Simulation summary

Compound; Space group; Case; Method; Remark; V/N [Å³/atom]; lab value
delafossite copper scandium oxide; R-3m, #166; -; DFT-PBE; -; 13.1; volume 12.75 Å³/atom (diffraction)
GaIn3PAs3; Amm2, #38; -; SevenNet-l3i5 (machine-learned potential); -; 27.4; -
La3Zn; Pm-3m, #221; -; DFT-PBEsol; -; 28.5; -
Mg2SnSiN4; I-4, #82; (001) biaxial strain, ε = +4.5%; DFT-PBEsol; -; 12.4; -
gamma-CuBr; F-43m; +1% biaxial strain in the (001) plane; rev-vdW-DF2; -; 23.1; unstrained CuBr (F-43m): volume 23.09 Å³/atom (diffraction)
Ga2Al2As3Bi; Pm, #6; [100] axis strained uniaxially by +1%; DFT-PBE; -; 26.1; -
Mg4S2SeTe; Imma; Imma order with 46% unlike pairs; PET-OMat-S (machine-learned potential); -; 20.8; -
CuFeCr4S8; F-43m, #216; -; MACE-MPA-0 (machine-learned potential); not the ground state; 17.4; volume 17.36 Å³/atom (diffraction)
O (oxygen); P3221, #154; -; PET-MAD-S 1.6+D3(BJ) (machine-learned potential); -; 11.3; -
Janus SnSSe; P3m1; -; PBE+D3(BJ); -; 24.0; -
Co4GeSi3; R3, #146; (0001) biaxial strain, ε = -1.5%; PET-OMAD-S (machine-learned potential); -; 10.7; -
Sc2V2NiCu; P4/mmm; -; DFT-PBEsol; -; 15.0; -
WMoSb2; P-6m2, #187; (10-10) biaxial strain, ε = +1.6%; PET-MAD-S 1.6 (machine-learned potential); -; 20.0; -
In2GaP3; Cm, #8; (001) biaxial strain, ε = -0.5%; DFT (LDA); -; 22.8; -
LuF3 (lutetium fluoride); P-3m1, #164; [0001] axis strained uniaxially by -1.2%; DFT-PBE; doubtful; 13.7; -
GaInN2; Pm, #6; -; DFT-PBEsol; -; 11.2; -
Li2Pt7Pd7; Cm, #8; (010) biaxial strain, ε = -0.8%; PET-OMat-S (machine-learned potential); -; 14.9; -
KBiHf2O6; Amm2, #38; starting from the monoclinic Cm structure; MACE-MPA-0 (machine-learned potential); -; 14.5; -
SnGe3Si2N8; Pm, #6; (010) biaxial strain, ε = -0.5%; DFT-PBE; -; 12.5; -
Mg3Zn4O7; R3m, #160; -; MACE-MPA-0 (machine-learned potential); -; 12.3; -
Ac (actinium); Fm-3m, #225; -; DFT-r2SCAN; -; 46.2; -
Pt2Pd3Ge2V3; P3m1, #156; -; DFT-PBEsol; -; 16.6; -
SnGeSeTe; Pmm2, #25; (001) biaxial strain, ε = +1.5%; DFT-r2SCAN; -; 29.3; -
In2TlGaTe4; I222; -1.2% biaxial strain in the (100) plane; PET-OMat-S (machine-learned potential); -; 32.6; -